Calculated properties

## rhombohedral Sb₂Te₃, two-dimensional (2D) nanosheet, 2-layer-thick film
r2SCAN+D3(BJ) results
electron affinity: 4.22 eV

## Mg1 O3 Zn2 [No. 8], Ga replacing Zn (site 3 of 4), 12.5% Ga doping
DFT-PBEsol results
lattice constant a: 11.83 Å
lattice constant b: 3.265 Å
lattice constant c: 7.679 Å
mean distance from the doped site to its 4 nearest neighbours: 1.896 Å
change in volume per atom: 1.079 %

## Ba2 Bi1 Cl2 O4 Sb1 [No. 38]
DFT-HSE06 results
computed widest gap near the Fermi level: 4.021 eV
computed gap between filled and empty levels: 4.021 eV

## baddeleyite-type TiO2 [P21/c]
PET-MAD-S 1.6 (machine-learned potential) results
volume: 9.8 Å³/atom
observed: volume = 8.68 Å³/atom (diffraction)